Simulation summary

PBE gives ordered InHf0.5Zr0.5Si (space group P-3m1) (pressurized to 8 GPa) a density of states within about 0.2 eV of the Fermi energy of 0.655 states/eV per atom.

PBEsol gives α-lanthanum metaborate ((001) biaxial strain, ε = -1.2%) an a of 9.765 angstrom, a unit-cell parameter b of 8.048 angstrom, a cell parameter along the c axis of 6.466 angstrom, a ρ of 4.312 g/cm³, an average nearest-neighbor distance of 1.478 angstrom and a distance from oxygen to the closest atom in its first coordination shell of 1.333 angstrom. Experimentally, LaB3O6 (C2/c) has b = 8.165 Å (single crystal, single-crystal X-ray diffraction, on the paper's own axes). Experimentally, unstrained LaB3O6 (C2/c) has a density of 4.2 g/cm³ (single crystal, X-ray density, X-ray diffraction).

PBE+D3(BJ) gives gamma-indium sulphide (space group P-3m1) ((0001) plane strained biaxially by +2%, remaining dimensions unchanged) an average nearest-neighbor distance of 2.604 angstrom, a distance from sulfur to the closest atom in its first coordination shell of 2.541 angstrom and a longest S bond length in the first coordination shell of 2.858 angstrom.

PBE gives Fe2Pt3Ni3 (space group Cmmm) (uniaxially strained by +3% along [010], zero transverse strain) an average nearest-neighbor distance of 2.609 angstrom, a distance from platinum to the closest atom in its first coordination shell of 2.631 angstrom and a longest Pt bond length in the first coordination shell of 2.728 angstrom.